PET-OMat-S+D3(BJ) (machine-learned potential) predicts that ordered Mg0.5Zn0.5In2O4 in F-43m, #216 has an atomic volume of 13.0 Å3/atom. PET-OMat-S (machine-learned potential) gives C2MoSi in P3m1, #156 (-1.5% uniaxial strain along [0001]) an atomic volume of 11.6 Å3/atom. PET-OMat-S+D3(BJ) (machine-learned potential) gives MgZn3O4 in Cm an atomic volume of 12.1 Å3/atom. When LiCl (Fm-3m) is measured, the volume is 17.00 Å³/atom (diffraction). DFT (PBEsol) predicts that rock-salt lithium chloride in Fm-3m, #225 has an atomic volume of 16.5 Å3/atom.